Q: What does PBE+U give for GdCo<sub>2</sub>Ge (space group Pnma)?
A: The net spin moment is 1.44 μB/atom.

Task: estimate the SevenNet-l3i5 (machine-learned potential) result for Hf<sub>3</sub>Mo<sub>2</sub>CrN<sub>6</sub> (space group P3m1) (remark: not the ground state).
Answer: isotropic shear modulus μ (Hill approximation) 103.2 GPa, Young's modulus E in the Hill approximation 270.4 GPa, elastic constant C<sub>11</sub> 336.2 GPa, elastic constant C<sub>12</sub> 146.5 GPa, elastic constant C<sub>13</sub> 158.9 GPa and elastic constant C<sub>33</sub> 619.1 GPa

Task: estimate the PBE result for InScN2 (space group P3m1) (on the lattice of InAlN2).
Answer: calculated E<sub>g</sub> (direct) 1.796 eV

Task: estimate the LDA result for NaCl-type indium(II) telluride (ε<sub>biax</sub> = +1% in the (001) plane).
Answer: D<sub>calc</sub> 7.075 g/cm³, mean distance to the closest neighbouring atom 3.020 angstrom, distance from tellurium to the closest atom in its first coordination shell 3.020 angstrom, distance from tellurium to the furthest atom in its first coordination sphere 3.069 angstrom and ε<sub>zz</sub> (z normal to the (001) plane) -0.630 %
When unstrained InTe (I4/mcm) is measured, the density is 6.29 g/cm³ (298 K).

Q: What does r2SCAN give for hcp Cd (space group P63/mmc) (-4.5% biaxial strain in the (10-10) plane) (remark: doubtful)?
A: The lowest zone-centre optic mode frequency (negative when imaginary) is 20.62 1/cm.

Q: What does PBE give for yttrium(III) fluoride (space group Pm-3m)?
A: The static k value is 6.3.
In the lab, YF3 (Pnma) shows a static permittivity of 15.8 (along c, 295 K, polarized infrared reflectance).

Q: What does PBE+D3(BJ) give for LaBiAl<sub>2</sub>O<sub>6</sub> (space group P4/nbm)?
A: The directionally averaged hole effective mass (harmonic mean) is 1.032 mₑ.

Q: What does PET-MAD-S 1.6 (machine-learned potential) give for Si<sub>5</sub>C<sub>3</sub> (space group P-43m)?
A: The cell volume per atom is 12.5 Å3/atom.

Q: What does r2SCAN+rVV10 give for MgGa<sub>2</sub>H<sub>8</sub> (space group P-3m1)?
A: The electron effective mass is 0.48 mₑ.

Q: What does PBEsol give for BeCd<sub>2</sub>HgTe<sub>4</sub> (space group Pmm2)?
A: The bulk elastic modulus is 45 GPa.

Task: estimate the r2SCAN+SOC result for ScTaBi<sub>2</sub>Cl<sub>2</sub> (space group P2/m) (at p = 4 GPa).
Answer: calculated E<sub>gap</sub> 0.00 eV

Task: estimate the PBEsol result for NbCo<sub>2</sub>Pt (space group P4/mmm) (uniaxial strain ε = +2% along [110]).
Answer: density of electronic states g(E) within roughly 0.2 eV on either side of the Fermi level 0.557 states/eV per atom, avg. Fermi velocity v<sub>F</sub> 3.037 10⁵ m/s, spin polarization P close to the Fermi level -35.10 %, highest spin moment of any atom 0.444 Bohr magnetons, strain energy 5.616 meV per atom and axial stress under uniaxial loading (tensile positive) 6.890 GPa

Q: What does optB88-vdW give for Ga<sub>5</sub>AlP<sub>6</sub> (space group Cm) (ε<sub>biax</sub> = +1% in the (001) plane)?
A: The calculated E<sub>g</sub> (direct) is 1.493 eV.

Task: estimate the r2SCAN result for ordered Ba<sub>0.5</sub>Ca<sub>0.5</sub>Mg<sub>2</sub>P<sub>2</sub> (space group P2/m) (ε<sub>biax</sub> = +2% in the (100) plane).
Answer: calculated E<sub>g</sub> (direct) 1.604 eV

Q: What does HSE06 give for yttrium monoaluminate (space group R32) (uniaxial strain ε = -1.2% along [1-100])?
A: The calculated E<sub>gap</sub> is 6.01 eV.

Q: What does PBE give for ordered In<sub>1.5</sub>Ga<sub>0.5</sub>O<sub>3</sub> (space group R3) (shear strain of +2.25% between the [0001] and [11-20] directions) (remark: doubtful)?
A: The directionally averaged hole effective mass (harmonic mean) is 1.682 mₑ.

Q: What does PBE give for LiBiO3 (space group R-3c)?
A: The unit cell dimension a is 5.452 angstrom, the c lattice constant is 14.46 angstrom, the D<sub>calc</sub> is 7.067 g/cm³, the mean distance to the closest neighbouring atom is 1.966 angstrom, the distance from bismuth to the closest atom in its first coordination shell is 2.138 angstrom and the distance from bismuth to the furthest atom in its first coordination sphere is 2.138 angstrom.

Task: estimate the PET-OMat-S+D3(BJ) (machine-learned potential) result for Mo4SSe7 (space group Cm) (+0.8% uniaxial strain along [010]).
Answer: strain energy 0.633 meV per atom and axial stress under uniaxial loading (tensile positive) 1.267 GPa

Q: What does PBEsol give for HfMoN<sub>2</sub> (space group P-3m1) (P-3m1 site ordering, fraction of unlike pairs = 8%)?
A: The density of electronic states g(E) within roughly 0.4 eV on either side of the Fermi level is 0.407 states/eV per atom.

Q: What does SevenNet-l3i5 (machine-learned potential) give for CoCuGaSb (space group Pmc2<sub>1</sub>) (ε<sub>biax</sub> = -2% in the (001) plane)?
A: The strain energy is 1.647 meV per atom and the average in-plane stress (tensile positive) is -0.955 GPa.

Q: What does vdW-DF-C09 give for Sr2RuNbO6 (space group P4/mmm) (at 4.5 GPa) (remark: doubtful)?
A: The net spin moment is 0.07 μB/atom.

Task: estimate the PBE result for CaCdPb (space group P-62m) (remark: doubtful).
Answer: density of electronic states g(E) within roughly 0.2 eV on either side of the Fermi level 0.208 states/eV per atom

Task: estimate the PBEsol result for MgZnO2 (space group Pmn21) (-0.5% biaxial strain in the (001) plane).
Answer: distance from oxygen to the furthest atom in its first coordination sphere 2.024 angstrom and ε<sub>zz</sub> (z normal to the (001) plane) 0.741 %

Task: estimate the LDA result for C14 ScFe<sub>2</sub> (space group P6<sub>3</sub>/mmc).
Answer: density of electronic states g(E) within roughly 0.4 eV on either side of the Fermi level 0.902 states/eV per atom, spin polarization P close to the Fermi level 1.91 % and highest spin moment of any atom 1.641 Bohr magnetons

Task: estimate the SevenNet-l3i5 (machine-learned potential) result for Sr<sub>2</sub>PbGeO<sub>6</sub> (space group Fm-3m).
Answer: cell volume per atom 13.5 Å3/atom

Task: estimate the rigid-ion Morse (force field) result for ordered MgSn<sub>0.5</sub>Si<sub>0.5</sub>O<sub>3</sub> (space group Cm) (remark: doubtful: it relaxed to a cell whose proportions differ from the given one's by over 8%; without LO-TO splitting).
Answer: highest phonon wavenumber at q = 0 (without LO–TO splitting) 862 1/cm

Task: estimate the PBEsol result for Hf<sub>2</sub>SiC (space group P4/mmm).
Answer: density of electronic states g(E) within roughly 0.2 eV on either side of the Fermi level 0.165 states/eV per atom and avg. Fermi velocity v<sub>F</sub> 4.555 10⁵ m/s

Q: What does GW (G0W0 from PBE) give for germanous oxide (space group P4/nmm) (at p = 0.5 GPa)?
A: The calculated E<sub>g</sub> (direct) is 2.501 eV.

Q: What does PBE give for orthorhombic V7WCN5 (space group Amm2) (remark: doubtful)?
A: The formation enthalpy is -0.77 eV atom⁻¹.

Q: What does LDA give for ordered Mg<sub>0.375</sub>Zn<sub>0.625</sub>O (space group Pm) (Pm site ordering, fraction of unlike pairs = 42%)?
A: The cell volume per atom is 11.5 Å3/atom.

Q: What does PBE give for AlGa2BN4 (space group Pm)?
A: The electron effective mass is 0.28 mₑ.

Q: What does PBEsol give for O3-potassium chromium disulfide?
A: The cell volume per atom is 19.6 Å3/atom.
Measurements on KCrS2 (R-3m) find a volume of 19.99 Å³/atom (diffraction).